Simulation summary

Calculations on Ba2LuHfHO5 (space group Pma2) with r²SCAN yield a net magnetic moment μ of 0.00 μ_B/atom.

With r2SCAN+rVV10, we obtain for Zr6Ga2C3Bi2 (space group P-3m1) a net magnetic moment μ of 0.00 μ_B/atom.

Calculations on IrCu (space group P-3m1) with r²SCAN yield a net magnetic moment μ of 0.00 μ_B/atom.

With r²SCAN, we obtain for RbHf7Nb2N10 (space group P-6m2) a net magnetic moment μ of 0.00 μ_B/atom.

With r2SCAN+rVV10, we obtain for Li4Sn (space group I4/m) a weighted surface energy of the Wulff shape of 0.59 J/m^2, a Wulff area fraction of the main facet family of 53 %, a Wulff shape flatness of 1.03, an elongation of the Wulff polyhedron of 1, an equilibrium morphology sphericity of 0.91 and an energy of formation for a particle 5 nanometres in size of -0.292 eV/atom.

With HSE06, we obtain for AgCuZnSiTe4 (space group I-4) a computed E_g of 1.64 eV.

Calculations on a (0001) slab of TaPd3 (space group P63/mmc) with LDA yield a surface energy per unit area of 2.10 J/m^2.

With an independent-particle absorption spectrum with spin-orbit coupling (r2SCAN, with HSE06's shift), we obtain for Bi6MoO9Cl6 (space group C2/m) (gap: HSE06, wavelength: 589, thickness: 500) a computed optical absorption edge minus bandgap (with SOC) of 0.49 eV, a SOC-included refractive index at a wavelength of 589 nm of 2.47 and a double refraction at a wavelength of 589 nm with spin-orbit effects included of 0.118.

With r2SCAN+rVV10, we obtain for a (1 0 0) slab of La32CTe23 (space group I-4) a surface energy per unit area of 0.91 J/m^2.

With r²SCAN, we obtain for a (0 0 1) slab of TlHfO(AsO4) (space group P41) a surface energy per unit area of 0.94 J/m^2.

With r²SCAN, we obtain for Li4Ba6Mg2NF17 (space group Cmmm) a mean atomic volume of 13.2 Å^3/atom.

Calculations on Rb2Ta2WTeO12 (space group C2/m) with HSE06 yield a net magnetic moment μ of 0.00 μ_B/atom.

Experimentally, RhGa (Pm-3m) has a volume of 13.55 Å³/atom (diffraction). Calculations on B2 RhGa (space group Pm-3m) with r²SCAN yield a mean atomic volume of 13.5 Å^3/atom.

With r²SCAN, we obtain for a neutral O vacancy in LuAl(BO3)2 (space group R-3) (O-rich) a formation enthalpy of 6.98 eV.

With r2SCAN+rVV10, we obtain for K2CuVSe4 (space group Fddd) a formation energy per atom of -1.05 eV/atom.

With RPA, on RPBE's structures, we obtain for the (111) surface of PdAg3 (space group Pm-3m) (sites: 1) an E_ads(O) from the RPA of 1.79 eV, a ΔE_ads of OH at the RPA level of 0.45 eV and an E_ads(O) − E_ads(OH) (RPA) of 1.34 eV.

With r2SCAN+rVV10, we obtain for a (0 0 1) slab of Ba3ScRhAsO4 (space group P4/nmm) a work function φ of 1.48 eV.

With r²SCAN, we obtain for Ca5Ni6Rh6Ga7 (space group R-3m) (element: Rh) a surface energy for the energetically favored orientation and termination of 0.83 J/m^2, a work function of the most stable termination of the lowest-energy surface of 2.84 eV and a plan-view Rh share of the lowest-surface-energy plane of 7 %.

When BaSnO3 (cubic, Pm-3m) is measured, the shear modulus is 99.9 GPa (ceramic) and the Young's modulus is 244 GPa (ceramic, 298 K, about 95% dense). Calculations on BaSnO3 (space group P63/mmc) with r²SCAN yield a modulus of rigidity of 61 GPa and a Young modulus of 155 GPa.

With r²SCAN, we obtain for a (0001) slab of Pt3Ga2Si4 (space group P-3m1) a work function φ of 4.62 eV.

Calculations on BaTi12Tc10Bi2 (space group P4/mmm) with r²SCAN yield a formation energy per atom of -0.56 eV/atom.

Calculations on a (1 1 0) slab of TaNi (space group P4/nmm) (nonmagnetic calculation) with r²SCAN yield a work function φ of 4.67 eV.

Calculations on a (0 1 0) slab of Lu7AgGe4O20 (space group P-1) with r²SCAN yield a surface energy per unit area of 0.99 J/m^2.

With r2SCAN+U, we obtain for Cd2Mn3O8 (space group C2/m) a modulus of rigidity of 57 GPa and a Young modulus of 153 GPa.